First-principles data

| Formula | Space group | Case | experiment | Theory | Remark | Result |
|---|---|---|---|---|---|---|
| Ga2GeTe4 | I-4m2, No. 119 | - | - | DFT-PBEsol | - | density 6.475 g/cm³; mean distance to the nearest neighbour 2.792 Å; lattice constant a 5.736 Å; lattice constant c 11.26 Å; mean distance from the Ga site to its 6 nearest neighbours 2.840 Å |
| O3PbSeTa | Amm2, No. 38 | - | - | DFT-PBEsol | - | density 7.178 g/cm³; mean distance to the nearest neighbour 2.137 Å; lattice constant a 3.219 Å; lattice constant b 6.435 Å; lattice constant c 11.51 Å; mean distance from the Ta site to its 4 nearest neighbours 1.915 Å |
| ordered Sb2Se0.5S0.5 | P-3m1, No. 164 | - | - | r2SCAN+D3(BJ) | - | density 6.088 g/cm³; mean distance to the nearest neighbour 2.836 Å; lattice constant a 4.094 Å; lattice constant c 22.48 Å; mean distance from the Sb site to its 6 nearest neighbours 3.023 Å |
| B2 LaMg | - | - | a = 3.97 Å (CsCl type) | DFT-PBE | - | density 4.359 g/cm³; mean distance to the nearest neighbour 3.431 Å; lattice constant a 3.962 Å; mean distance from the La site to its 8 nearest neighbours 3.431 Å |
| AlGaO3 | R3c, No. 161 | - | - | DFT-PBE | - | density 5.112 g/cm³; mean distance to the nearest neighbour 1.902 Å; lattice constant a 4.939 Å; lattice constant c 13.35 Å; mean distance from the Al site to its 6 nearest neighbours 1.943 Å |
| MoN2Ti | P-6m2, No. 187 | - | - | DFT-PBEsol | - | density 6.404 g/cm³; mean distance to the nearest neighbour 2.019 Å; lattice constant a 3.496 Å; lattice constant c 4.209 Å; mean distance from the Ti site to its 5 nearest neighbours 2.053 Å |
| NiSi | P4/mmm, No. 123 | - | NiSi (B31 (MnP type), Pnma): density 5.86 g/cm³ | DFT-PBEsol | - | density 6.534 g/cm³; mean distance to the nearest neighbour 2.429 Å; lattice constant a 2.829 Å; lattice constant c 2.756 Å; mean distance from the Ni site to its 7 nearest neighbours 2.429 Å |
| LaYOsMg | F-43m | - | - | DFT-PBEsol | - | density 8.035 g/cm³; mean distance to the nearest neighbour 3.096 Å; lattice constant a 7.151 Å; mean distance from the La site to its 8 nearest neighbours 3.096 Å |
| HfNbO6Sr2 | P4/mmm, No. 123 | - | - | DFT-PBEsol | - | density 6.720 g/cm³; mean distance to the nearest neighbour 2.190 Å; lattice constant a 4.059 Å; lattice constant c 8.141 Å; mean distance from the Sr site to its 12 nearest neighbours 2.873 Å |
| AuBiS4 | P2/m, No. 10 | - | - | DFT-PBEsol | - | density 6.483 g/cm³; mean distance to the nearest neighbour 2.364 Å; lattice constant a 5.181 Å; lattice constant b 3.742 Å; lattice constant c 7.059 Å; β of the conventional cell 91.56 ° |
| AgMn2Te4 | Fd-3m, No. 227 | - | - | DFT-PBEsol | - | density 6.773 g/cm³; mean distance to the nearest neighbour 2.680 Å; lattice constant a 11.26 Å; mean distance from the Mn site to its 6 nearest neighbours 2.684 Å |
| NbV | Cmmm, No. 65 | - | - | DFT-PBE | - | density 7.514 g/cm³; mean distance to the nearest neighbour 2.671 Å; lattice constant a 3.210 Å; lattice constant b 4.639 Å; lattice constant c 4.270 Å; mean distance from the Nb site to its 8 nearest neighbours 2.746 Å |
| FeHI | P6_3/mmc, No. 194 | - | - | DFT-PBE | not the ground state; doubtful | density 4.977 g/cm³; mean distance to the nearest neighbour 2.001 Å; lattice constant a 4.598 Å; lattice constant c 6.698 Å; mean distance from the Fe site to its 2 nearest neighbours 1.674 Å |
| TiHf2VO8 | Pmmm | - | - | DFT (LDA) | - | density 7.378 g/cm³; mean distance to the nearest neighbour 1.951 Å; lattice constant a 3.060 Å; lattice constant b 6.528 Å; lattice constant c 6.577 Å; mean distance from the V site to its 6 nearest neighbours 1.936 Å |
| NiRu2Si6 | I4/mmm, No. 139 | - | - | DFT-r2SCAN | - | density 5.577 g/cm³; mean distance to the nearest neighbour 2.381 Å; lattice constant a 3.796 Å; lattice constant c 17.74 Å; mean distance from the Ru site to its 8 nearest neighbours 2.446 Å |
| KMgSb | P4/nmm | - | a = 4.812, c = 8.202 Å (diffraction) | DFT-PBEsol | - | density 3.304 g/cm³; mean distance to the nearest neighbour 3.133 Å; lattice constant a 4.774 Å; lattice constant c 8.169 Å; mean distance from the Sb site to its 4 nearest neighbours 2.906 Å |
| L12 Fe3Pt | Pm-3m | - | a = 3.75 Å (L1_2) | DFT-PBE | - | density 11.55 g/cm³; mean distance to the nearest neighbour 2.641 Å; lattice constant a 3.735 Å; mean distance from the Pt site to its 12 nearest neighbours 2.641 Å |
| N2ScY | C2/m, No. 12 | - | - | DFT-PBEsol | - | density 5.248 g/cm³; mean distance to the nearest neighbour 2.297 Å; lattice constant a 17.17 Å; lattice constant b 3.308 Å; lattice constant c 5.739 Å; β of the conventional cell 109.5 ° |
| InSc2BN4 | P3m1 | - | - | DFT-r2SCAN | - | density 4.369 g/cm³; mean distance to the nearest neighbour 1.910 Å; lattice constant a 3.392 Å; lattice constant c 10.36 Å; mean distance from the Sc site to its 4 nearest neighbours 2.068 Å |
| In3AlGaSb5 | Cm | - | - | DFT-PBEsol | - | density 5.416 g/cm³; mean distance to the nearest neighbour 2.708 Å; lattice constant a 23.36 Å; lattice constant b 4.500 Å; lattice constant c 6.365 Å; β of the conventional cell 105.8 ° |
| TaSbS5 | Pm | - | - | DFT-PBE | - | density 3.011 g/cm³; mean distance to the nearest neighbour 2.321 Å; lattice constant a 6.785 Å; lattice constant b 3.755 Å; lattice constant c 10.17 Å; β of the conventional cell 99.72 ° |
| C2SiTa | P3m1, No. 156 | - | - | DFT-PBEsol | - | density 7.936 g/cm³; mean distance to the nearest neighbour 1.955 Å; lattice constant a 3.196 Å; lattice constant c 5.514 Å; mean distance from the Ta site to its 4 nearest neighbours 2.075 Å |
| B6N7Sb | Fmm2, No. 42 | - | - | r2SCAN+D3(BJ) | - | density 3.338 g/cm³; mean distance to the nearest neighbour 1.484 Å; lattice constant a 6.582 Å; lattice constant b 19.21 Å; lattice constant c 4.480 Å; mean distance from the Sb site to its 3 nearest neighbours 2.058 Å |
| Na6Tl2Zn | C2/m, No. 12 | - | - | DFT-PBEsol | - | density 3.926 g/cm³; mean distance to the nearest neighbour 3.005 Å; lattice constant a 9.400 Å; lattice constant b 5.446 Å; lattice constant c 10.63 Å; β of the conventional cell 108.0 ° |
| willemite-II Si3N4 | I-43d | +1.5% uniaxial strain along [001] | unstrained Si3N4 (β, P63/m): density 3.2 g/cm³ (whisker) | DFT-PBE | - | density 3.394 g/cm³; mean distance to the nearest neighbour 1.757 Å; shortest distance from N to its first shell of neighbours 1.757 Å; longest distance from N to its first shell of neighbours 1.760 Å; mean transverse strain -0.510 % |
| FeCo2PdB4 | Pm | - | - | DFT-PBEsol | - | density 8.188 g/cm³; mean distance to the nearest neighbour 1.958 Å; lattice constant a 3.992 Å; lattice constant b 3.088 Å; lattice constant c 5.326 Å; β of the conventional cell 92.64 ° |
| O6SnSr2Ti | Fm-3m, No. 225 | uniaxial strain ε = +3% along [110] | - | DFT-PBEsol | - | density 5.691 g/cm³; mean distance to the nearest neighbour 2.126 Å; shortest distance from O to its first shell of neighbours 1.931 Å; longest distance from O to its first shell of neighbours 2.055 Å; mean transverse strain -0.732 % |
| HfN3NbTa | I4mm, No. 107 | - | - | DFT-PBE | - | density 12.27 g/cm³; mean distance to the nearest neighbour 2.187 Å; lattice constant a 3.148 Å; lattice constant c 13.50 Å; mean distance from the Ta site to its 6 nearest neighbours 2.245 Å |
| HgCuSTe | P3m1 | - | - | DFT-PBEsol | - | density 7.138 g/cm³; mean distance to the nearest neighbour 2.376 Å; lattice constant a 4.027 Å; lattice constant c 7.019 Å; mean distance from the Cu site to its first shell of neighbours 2.208 Å |
| CaS4Ti2 | Fd-3m, No. 227 | - | - | DFT-PBEsol | - | density 2.949 g/cm³; mean distance to the nearest neighbour 2.504 Å; lattice constant a 10.60 Å; shortest distance from Ti to another atom 2.490 Å |
| Ir2PdPtSi4 | Pm, No. 6 | - | - | DFT-PBE | - | density 11.19 g/cm³; mean distance to the nearest neighbour 2.415 Å; lattice constant a 5.475 Å; lattice constant b 3.554 Å; lattice constant c 6.090 Å; β of the conventional cell 90.12 ° |
| Al3Mo2 | Fmmm, No. 69 | - | - | DFT-PBEsol | - | density 5.827 g/cm³; mean distance to the nearest neighbour 2.664 Å; lattice constant a 3.218 Å; lattice constant b 4.430 Å; lattice constant c 21.82 Å; mean distance from the Al site to its 8 nearest neighbours 2.738 Å |